Calculated properties

DFT (PBEsol) gives Ba3Pb5Si4O16 (No. 6) a cell volume per atom of 15.8 Å³ per atom. DFT (PBEsol) predicts that stishovite (SiO2) has a cell volume per atom of 7.9 Å³ per atom. When it is measured, the volume is 7.79 Å³/atom (diffraction). DFT (PBEsol) predicts that Ta4Pt4AlIn3 (P-43m) has a cell volume per atom of 19.4 Å³ per atom. r2SCAN meta-GGA gives Ta2Ge (tantalum germanide) (No. 140) a cell volume per atom of 16.7 Å³ per atom. PET-OMat-S (machine-learned potential) predicts that Ca2SrFeO6 (calcium strontium iron oxide) (No. 87) has a cell volume per atom of 13.4 Å³ per atom. r2SCAN meta-GGA predicts that La5Sn2Ge (lanthanum tin germanide) (No. 55) has a cell volume per atom of 33.5 Å³ per atom. SOGGA gives Ti4Mn4Co4Sn3Ge (No. 215) a cell volume per atom of 13.0 Å³ per atom. r2SCAN meta-GGA gives TiNi4 (I4/m) a cell volume per atom of 11.3 Å³ per atom. DFT (PBEsol) gives CrAsSe (P213) a cell volume per atom of 18.2 Å³ per atom. HSE06 hybrid DFT predicts that Sr2AcYO4I2 (No. 38) has a cell volume per atom of 24.6 Å³ per atom. r2SCAN+D3(BJ) gives HfTaAg (P4/nmm) a cell volume per atom of 18.5 Å³ per atom. r2SCAN meta-GGA predicts that HfTiRu6C (hafnium titanium ruthenium carbide) (No. 216) has a cell volume per atom of 13.7 Å³ per atom. HSE06 hybrid DFT predicts that PbGe2Si5 (No. 42) has a cell volume per atom of 22.6 Å³ per atom. SOGGA predicts that NaGaSe2 (sodium gallium selenide) (No. 122) has a cell volume per atom of 25.6 Å³ per atom. DFT (PBEsol) predicts that RuCoNiCu2Al5 (No. 38) has a cell volume per atom of 12.4 Å³ per atom. PET-OMAD-S (machine-learned potential) gives VSbRh6 (No. 123) a cell volume per atom of 14.0 Å³ per atom.